Compound & Symmetry & System & measured & Theory & Remark & Calculated bandgap energy [eV] \\
\hline
orthorhombic CuSe & - & uniaxial strain ε = +1.5% along [001] & - & PBE+D3(BJ) & - & 0.00 \\
VCoSi & No. 216 & uniaxial strain ε = +3% along [001] & - & r2SCAN & - & 0.70 \\
InGaAsSb & Pmm2 & on the lattice of InAlAsSb & - & PBE & - & 0.00 \\
ordered Cd0.5Zn0.5F2 & No. 65 & at 6 gigapascals & - & GW (G₀W₀@PBE) & - & 6.17 \\
SnSi4C5 & P3m1 & +3.38% shear strain between [1-100] and [11-20] & - & HSE06@PBE & - & 1.45 \\
Al4PAs2Sb & Pm & - & - & HSE06 & - & 1.41 \\
B1 SrS & - & at 3 gigapascals & SrS (Fm-3m) at ambient pressure: band gap = 4.1 eV & HSE06@PBE & - & 3.45 \\
Zn3CSe & No. 155 & - & - & HSE06@PBE & - & 1.81 \\
Ga3P2As & No. 119 & - & - & PBEsol & - & 1.27 \\
Mn3Co2PtGe6 & Cmmm & - & - & PBEsol & - & 0.00 \\
wurtzite GaN & - & ε_biax = -0.75% in the (0001) plane & unstrained GaN (P63mc): band gap = 3.4 eV (bulk) & GW (G₀W₀@PBE) & - & 3.17 \\
NdNi2Ge2 & No. 139 & - & - & LAK & - & 0.00 \\
Ta2O5 & No. 25 & uniaxial strain ε = -3.6% along [010] & unstrained Ta2O5 (phase not stated): band gap = 4.1 eV (approximate value) & HSEsol & - & 3.61 \\
2H-WSe2 & - & ε_biax = -3.6% in the (0001) plane & unstrained WSe2 (layer-type, P63/mmc): band gap = 1.2 eV & r2SCAN+D3(BJ)-ATM & - & 1.17 \\
Sb2Se2Te & No. 166 & ε_biax = +3% in the (0001) plane & - & PBE+D3 & doubtful: the gap is so narrow that the bands may be crossed or inverted & 0.09 \\
Y4Sb2Se3 & P-43m & - & - & r2SCANh & - & 0.59 \\
BaSrHfZrO6 & No. 216 & - & - & PBE & - & 3.48 \\
Ge4S2SeTe & No. 8 & uniaxial strain ε = -1.5% along [001] & - & RPBE & doubtful: it relaxed to a cell whose proportions differ from the given one's by over 8% & 0.54 \\
W6C5 & No. 12 & uniaxial strain ε = +1.5% along [100] & - & PBE & - & 0.00 \\
CsPt2Te3 & No. 166 & - & - & LAK & - & 0.80 \\
PbSn4Te5 & No. 139 & ε_biax = +3% in the (100) plane & - & WC & - & 0.00 \\
Sn3STe2 & No. 164 & - & - & WC & - & 0.00 \\
ordered Sn0.375Ge0.625 & No. 6 & +1% biaxial strain in (001), no Poisson relaxation & - & PBEsol & - & 0.00 \\
ZrO2 & No. 29 & ε_biax = -3% in the (001) plane & unstrained ZrO2 (phase not stated): band gap = 5.8 eV & WC & - & 3.74 \\
Pb2SnTiS6 & Pm & - & - & HSE03 & - & 0.00 \\
MgZn2Te3 & No. 115 & strained +6.75% in shear between [100] and [001] & - & HSE06@PBE & - & 2.17 \\
BiRu2AsO6 & No. 146 & - & - & PBE & - & 0.00 \\
YAl3O6 & No. 146 & - & - & GW (G₀W₀@PBEsol) & - & 7.10 \\
Tl3Al3P3SbAs2 & No. 157 & at 4 gigapascals & - & B3LYP & - & 1.33 \\
NbN & No. 186 & at 9 gigapascals & NbN (Fm-3m) at ambient pressure: band gap = 0 eV (a metal, no gap) & PBE & - & 0.00 \\
LaY3N4 & No. 65 & ε_biax = +2% in the (001) plane & - & PBE & - & 0.00 \\
PtSe & P63/mmc & - & - & HSE03 & - & 0.00 \\